DFT results

beta-brass (CuZn)
functional: DFT (PBEsol)
DOS within ~0.4 eV of EF: 0.244 states/eV per atom

lithium disilicate [Ccc2]
functional: DFT-LDA
length of lattice vector a: 5.748 Å
unit-cell parameter b: 14.55 Å
cell parameter along the c axis: 4.736 Å
experimental value: a = 5.82, b = 14.625, c = 4.781 Å (powder, transmission XRD in a capillary, on the paper's own axes)

SnGeSi4N8 [Pm], neutral antisite Ge on the Si sublattice (site 2 of 4), 28-atom cell
functional: DFT (r2SCAN)
calculated largest spacing between adjacent energy levels near the Fermi level: 3.010 eV
calculated E_gap (HOMO-LUMO): 3.010 eV

NaCoF4 [Cmmm], (010) surface, 3.6 Å film
functional: PBEsol+U
max. atomic spin moment ms: 3.254 Bohr magnetons

indium gallium aluminum nitride In2GaAl3N6 [P31m], (10-10) surface plane, 4.9 Å film
functional: DFT (PBE)
average nearest-neighbor distance: 1.901 Å
z_max − z_min of the slab's atomic positions: 3.287 Å
shortest interatomic distance: 1.818 Å

CdHgS2 [R3m], (11-20) surface, 10.5 Å film
functional: DFT (PBE)
EA: 4.80 eV

Al3PAs2 [P3m1]
functional: DFT (r2SCAN)
length of lattice vector a: 3.968 Å
cell parameter along the c axis: 9.713 Å

magnesium cadmium selenide MgCdSe2 [P63mc], (10-10) surface plane, 7.5 Å film
functional: RPBE
EA: 4.10 eV

rock salt lead(II) telluride, Pb-site Sb, 6.25% Sb
functional: DFT (PBE)
calculated largest spacing between adjacent energy levels near the Fermi level: 0.519 eV
calculated E_gap (HOMO-LUMO): 0.000 eV
experimental value: undoped PbTe (Fm-3m): band gap 0.3 eV (approximate)

In-Sn compound In3Sn [Cmmm], In-site Zn (next to 10 In and 2 Sn), 1 in 24
functional: DFT (r2SCAN)
remark: doubtful: it includes the strain energy of another functional's geometry
substitutional energy: 0.37 eV

Ca2PtZn [Amm2], (010) surface, 6.3 Å film
functional: BLYP
DOS within ~0.2 eV of EF: 0.438 states/eV per atom

IGZO [R3m], Zn-site Al, 1 in 4
functional: MACE-MPA-0 (machine-learned potential)
substitutional energy: -3.31 eV

Ti2CO [R-3m], neutral native C interstitial, 28-atom cell
functional: DFT (PBEsol)
DOS within ~0.4 eV of EF: 0.383 states/eV per atom

zinc blende aluminum nitride, (110) surface plane, 7.8 Å film
functional: RPBE
EA: 3.11 eV
experimental value: AlN (phase not stated): electron affinity 1.9 eV (clean surface, approximate)

Ru2B3 [P63/mmc], (10-10) surface, 7.5 Å film
functional: DFT (PBEsol)
average nearest-neighbor distance: 1.992 Å
z_max − z_min of the slab's atomic positions: 5.656 Å
shortest interatomic distance: 1.752 Å

Al2Ge2O7 [C2/c]
functional: rigid-ion Morse (force field)
cell volume per atom: 11.4 Å3/atom
experimental value: volume 11.39 Å³/atom (diffraction)